Simulation summary

compound  space group  system  theory  remark  net spin moment [Bohr magnetons per atom]  measured
Fe3Co4Sn  P4/mmm  -  LAK  -  2.0  -
PuSi (plutonium monosilicide)  F-43m  -  HISS  not the ground state  2.0  PuSi (Pnma): saturation moment per atom 0.165 μB (saturation magnetisation)
U3O8 (triuranium octaoxide)  P-62m  -  BEEF-vdW  -  0.2  -
CuP2MoSe6  C2  -  PBEsol+SOC  -  0.3  -
Co4MnTi  F-43m  +3% biaxial strain in the (001) plane  PBEsol  -  1.4  -
CrInCs2Br6  Fm-3m  -  LDA  not the ground state  0.3  -
InAlGa2Mn2  Cm  -  HSE06  -  1.0  -
CrPt6Cu  Fm-3m  at 6 GPa  MGGAC  -  0.4  -
CrSn2  P6222  +0.75% biaxial strain in the (0001) plane  PBEsol  -  0.8  -
ReF6 (rhenium hexafluoride)  R-3  on the lattice of MnF6  PBEsol  -  0.1  -
BaIrSiO6  P312  +6.75% shear strain between [0001] and [11-20]  r2SCAN+rVV10  -  0.3  -
NpS2  P4/nmm  -  PBEsol+SOC  -  1.0  -